Calculated properties

DSH predicts that P substituting for O in AlNbO4 (F-43m) (1 in 16) (remark: doubtful) has a calculated largest spacing between adjacent energy levels near the Fermi level of 4.822 eV.
AK13 gives Pd substituting for V in zircon-type LuVO4 (I41/amd) (1 in 6) a calculated largest spacing between adjacent energy levels near the Fermi level of 0.885 eV and a calculated energy separation between the highest filled and lowest empty states of 0.776 eV. As measured, undoped LuVO4 (I41/amd) has a band gap of 3.87 eV (luminescence excitation spectra).
HSE12s predicts that Cd2SeTe (Cm) has a calculated largest spacing between adjacent energy levels near the Fermi level of 1.400 eV and a calculated energy separation between the highest filled and lowest empty states of 1.400 eV.
HLE16 predicts that KPdH (Cmcm) has a calculated largest spacing between adjacent energy levels near the Fermi level of 2.437 eV and a calculated energy separation between the highest filled and lowest empty states of 2.437 eV.
mBEEF predicts that Mg2VO3 (Immm) has a calculated largest spacing between adjacent energy levels near the Fermi level of 2.289 eV and a calculated energy separation between the highest filled and lowest empty states of 2.289 eV.
HSE06 hybrid DFT gives Tl-site In (InTl) in Ba2TlNbO6 (I4/m) (1 out of 4) a calculated largest spacing between adjacent energy levels near the Fermi level of 3.684 eV and a calculated energy separation between the highest filled and lowest empty states of 3.684 eV.
HSE06 hybrid DFT predicts that In7Te10 (R32) has a calculated largest spacing between adjacent energy levels near the Fermi level of 1.769 eV and a calculated energy separation between the highest filled and lowest empty states of 1.769 eV.
HSE06 hybrid DFT predicts that CdNiC2O6 (R-3) has a calculated largest spacing between adjacent energy levels near the Fermi level of 5.131 eV, a calculated energy separation between the highest filled and lowest empty states of 5.131 eV and a maximum local spin moment of 1.772 Bohr magnetons.
HSE06 hybrid DFT gives Se-site S (SSe) (site 3 of 4) in MgPb2Se3 (P-3m1) (1 out of 18) a calculated largest spacing between adjacent energy levels near the Fermi level of 0.666 eV and a calculated energy separation between the highest filled and lowest empty states of 0.666 eV.
HSE06 hybrid DFT gives Sb-site Ti (TiSb) in SbFeO2F2 (C2/c) (1 out of 6) a calculated largest spacing between adjacent energy levels near the Fermi level of 1.481 eV, a calculated energy separation between the highest filled and lowest empty states of 0.180 eV, a total spin moment per cell of 1 Bohr magnetons and a maximum local spin moment of 4.291 Bohr magnetons.
GLLB-SC predicts that I-site Br (BrI) in BeAg2I4 (I-42m) (25% Br doping) has a calculated largest spacing between adjacent energy levels near the Fermi level of 3.983 eV and a calculated energy separation between the highest filled and lowest empty states of 3.983 eV.
GGA-PBEsol gives Ta-site Zr (ZrTa) in Li2TaBiO6 (R3) (1 out of 7) (remark: doubtful: the moment doesn't fit the electron count, so bands are partly filled on this k-mesh) a calculated largest spacing between adjacent energy levels near the Fermi level of 1.686 eV and a calculated energy separation between the highest filled and lowest empty states of 0.000 eV.